Calculated properties

DFT-LDA predicts that neutral Ti on the Zr site (TiZr) in TiZrHfN₃ in No. 156 (biaxially strained by +1.5% in the (0001) plane, supercell of 24 atoms, pure-element chemical potentials) (remark: doubtful: it includes the strain energy of another functional's geometry) has a defect formation enthalpy ΔH_f of 0.43 eV. GGA-PBE gives substitutional Al on the Ge site (AlGe) (site 2 of 2) in ZrHfGe₂O₈ in No. 82 (1 of 4 replaced) (remark: doubtful) a substitution energy of -1.39 eV. PET-MAD-S 1.6 (machine-learned potential) predicts that AlSc₂N₃ in No. 164 has a volume per atom of 10.3 Å³ per atom. r²SCAN gives B2 CuSc a volume per atom of 16.9 Å³ per atom. Experimentally, it has a volume of 17.26 Å³/atom (diffraction). GGA-PBE gives substitutional Sb on the Ge site (SbGe) in Si₃C₂Ge in No. 156 (1 of 4 replaced) (remark: doubtful: it includes the strain energy of another functional's geometry) a substitution energy of 1.50 eV. r²SCAN predicts that the (100) facet of lutetium nickel borocarbide in No. 139 (3.5 Å thick film) has a density of states within about 0.2 eV of the Fermi energy of 0.510 states/eV per atom. GGA-PBE predicts that PtNiPd₆Ge₄Si₄ in No. 8 has a density of states within about 0.4 eV of the Fermi energy of 0.274 states/eV per atom. GGA-PBEsol gives neutral B in an interstitial position (Bᵢ) in C54-titanium disilicide (calculated in a cell of 36 atoms) a maximum change in position of a host atom of 0.333 Å. GGA-PBE gives Rb₃CsCl₂Br₂ in No. 139 (remark: doubtful) a harmonic mean of the directional hole effective masses of 1.658 m0. r²SCAN predicts that Mg₈Ca₃Sr in No. 156 (remark: doubtful: it includes the strain energy of another functional's geometry) has a mixing enthalpy with respect to P63/mmc CaMg₂ and P63/mmc SrMg₂ of 3.314 meV/atom. DFT-LDA predicts that Sn₆VNb₅Y in No. 35 has a calculated E_g of 0.00 eV. HSE06@PBE gives a nanosheet of niobium oxydiiodide in No. 5 (3-layer) an IP of 5.48 eV.